PET-OMAD-S (machine-learned potential) predicts that ordered YSc0.5In0.5N2 (space group R-3m) has a B_0 of 168 GPa.

DFT-PBEsol gives L10 AuCu (space group P4/mmm) (at 12 GPa) a B_0 of 233 GPa. Experimentally, AuCu (alloy, Fm-3m) at ambient pressure has a bulk modulus of 163 GPa ((C11+2C12)/3 from measured elastic constants).

PET-OMAD-S (machine-learned potential) predicts that GaLi2Rh (space group F-43m) has a B_0 of 89 GPa.

PET-OMat-S (machine-learned potential) gives BInN2 (space group P-4m2) a B_0 of 199 GPa.

DFT-PBEsol gives wurtzite OZn (space group P63mc) (-1% biaxial strain in the (0001) plane) a B_0 of 153 GPa. In experiments on unstrained OZn (wurtzite, P63mc), the bulk modulus is 142.6 GPa.

DFT-PBEsol gives PW (space group P-6m2) a B_0 of 259 GPa.

DFT-PBEsol predicts that rock-salt CaSe (space group Fm-3m) has a B_0 of 52 GPa. In the lab, it shows a bulk modulus of 49 GPa (NaCl type, mean cation polyhedral modulus, equals crystal's by symmetry).

SevenNet-l3i5 (machine-learned potential) predicts that GeTaW (space group I4mm) has a B_0 of 237 GPa.

AM05 gives rock-salt ScAs (space group Fm-3m) a B_0 of 92 GPa.

PBE+D3(BJ) predicts that CSi (space group Cmmm) (+4.5% shear strain between [010] and [100]) has a B_0 of 116 GPa. In experiments on unstrained CSi (zinc blende (3C, beta), F-43m), the bulk modulus is 225 GPa (quoted earlier experiment).

PET-OMat-S+D3(BJ) (machine-learned potential) gives ScYN2 (space group R3m) a B_0 of 127 GPa.

MACE-MPA-0 (machine-learned potential) gives Cu2InNi (space group F-43m) a B_0 of 126 GPa.

PET-OMat-S (machine-learned potential) gives AgAlPtRu (space group F-43m) a B_0 of 176 GPa.

DFT-PBEsol gives AgGaRuTi (space group I-4m2) a B_0 of 177 GPa.

DFT-PBEsol predicts that AlAs2B (space group R3m) (-0.75% biaxial strain in the (0001) plane) has a B_0 of 95 GPa.

DFT-PBEsol predicts that ordered Hg0.5Cd0.5S (space group P3m1) has a B_0 of 61 GPa.

MACE-MPA-0 (machine-learned potential) gives CMo2NTa2 (space group I-4m2) a B_0 of 223 GPa.

DFT-PBEsol predicts that AgSr3 (space group Pm-3m) has a B_0 of 17 GPa.

DFT-PBEsol predicts that gamma AlTi has a B_0 of 121 GPa. In experiments on AlTi (γ, P4/mmm), the bulk modulus is 111 GPa.

PET-OMAD-S (machine-learned potential) predicts that KNaTe (space group P4/nmm) has a B_0 of 16 GPa.

DFT-PBEsol gives rock-salt BaS (space group Fm-3m) (+1% biaxial strain in the (001) plane) a B_0 of 43 GPa. Measurements on BaS (Fm-3m) find a bulk modulus of 55.1 GPa (high-pressure X-ray diffraction).

DFT-PBEsol predicts that LiCu (space group P4/mmm) has a B_0 of 61 GPa.

DFT-PBEsol gives MoNiTiW (space group F-43m) a B_0 of 232 GPa.

DFT-PBEsol gives O2RbTl (space group R-3m) a B_0 of 81 GPa.

PET-OMat-S+D3(BJ) (machine-learned potential) predicts that Al2GaP2Sb (space group I-4m2) has a B_0 of 71 GPa.

DFT-PBEsol gives AlB3N4 (space group P-4m2) (-1.5% biaxial strain in the (100) plane) a B_0 of 353 GPa.

DFT (LDA) gives rock-salt OSr (space group Fm-3m) a B_0 of 105 GPa. As measured, it has a bulk modulus of 84.4 GPa (240 K, from single-crystal elastic constants).

MACE-MPA-0 (machine-learned potential) predicts that O4SiTi (space group F-43m) has a B_0 of 105 GPa.

DFT-r2SCAN gives CHf2P (space group P-3m1) a B_0 of 182 GPa.

DFT-PBEsol predicts that InGa3P4 (space group P-4m2) has a B_0 of 79 GPa.

DFT-PBEsol gives B6NbV2 (space group R-3m) a B_0 of 297 GPa.

DFT-PBEsol predicts that fluorite-type H2Lu has a B_0 of 98 GPa.